Calculated properties

- SiC [P3m1]: non-SCC DFTB (tight binding) volume 10.5 Å³/atom [expt.: SiC (R3m): volume 10.36 Å³/atom (diffraction)]
- Mg$_2$CdZn$_5$O$_8$ [Cm], +1% biaxial strain parallel to (001): DFT-r2SCAN hole mass (harmonic mean over directions) 0.865 m_e, energy relative to the unstrained cell 1.201 meV/atom, mean in-plane stress, positive in tension 1.603 GPa